Calculated properties

Formula, Space group, System, Method, Remark, Result, measured
K2CoFeF7 (potassium cobalt iron fluoride), #74, -, PBE+U, -, unit cell dimension a 7.643 angstrom; cell parameter along the b axis 10.77 angstrom; c 8.081 angstrom, -
Zn2STe, #8, -, DFT-LDA, -, calculated energy gap 0.38 eV, ZnS0.5Te0.5 (alloy): band gap 2.36 eV
La2YAlO6, P-6m2, -, MACE-MPA-0 (machine-learned potential), -, average volume per atom 15.5 A^3/atom, -
intermetallic VMnAg5, #8, -, DFT (PBEsol), not the ground state, average volume per atom 16.1 A^3/atom, -
Ru3Co2Al5, P2/m, "+1.5% uniaxial strain along [100], other dimensions held", revPBE, -, DOS within ~0.2 eV of EF 0.650 states/eV per atom, -
TiMoN2 (titanium molybdenum nitride), #194, -, r2SCAN meta-GGA, -, average volume per atom 9.8 A^3/atom, -
zinc phosphide, #206, at 15 GPa, r2SCAN meta-GGA, -, unit cell dimension a 10.82 angstrom; ρ 5.410 g/cm³; mean nearest-neighbor separation 2.262 angstrom; d_min(Zn–first shell) 2.253 angstrom; distance from Zn to its farthest first-shell neighbor 2.491 angstrom; ΔV/V0 -13.08 %, Zn3P2 (P42/nmc) at ambient pressure: density 4.55 g/cm³ (288 to 298 K)
Pd2TeSe, P-6m2, -, DFT (PBEsol), doubtful, formation enthalpy -0.02 eV atom⁻¹, -
intermetallic NiAg4, #12, -, SevenNet-0 (machine-learned potential), -, elastic modulus C44 24.29 GPa; ω_max(Γ) of the simulation cell 189.4 cm-1; VRH Poisson's ratio 0.424; longitudinal wave speed cL in a polycrystal 3.433 km s⁻¹; polycrystalline shear wave velocity 1.246 km s⁻¹; Debye temperature (elastic) 165.3 K, -
MgCdS2 (magnesium cadmium sulfide), #160, -, HSE06@PBE, -, "calculated direct gap Eg,dir 2.894 eV", -
intermetallic Nb3V3Mn2, #160, -, PET-OMat-S (machine-learned potential), -, lowest zone-centre optic mode frequency (negative when imaginary) 136.3 cm-1, -
boron phosphate, #4, at 15 GPa, DFT (PBE), -, calculated energy gap 7.35 eV, -
Ru5CoSi2Ge, #38, -, PET-OMat-S (machine-learned potential), -, formation enthalpy -0.20 eV atom⁻¹, -
SnSSe, -, sheet, PBE+rVV10L, doubtful, electron affinity χ 5.43 eV, -
magnesium chromite, #36, +1% uniaxial strain along [001], DFT (PBE), -, largest local spin magnetic moment μ_spin 2.300 Bohr magnetons; energy relative to the unstrained structure 0.774 meV/atom; σ_uniaxial (tensile > 0) 2.729 GPa, "unstrained MgCr2O4 (I41/amd): ordered moment 1.63 μB (for Cr, neutron powder diffraction)"
Ba2ZrSnO6 (barium zirconium tin oxide), #123, -, vdW-DF-cx, doubtful, direction-averaged hole mass mh (harmonic mean) 1.138 m_0, -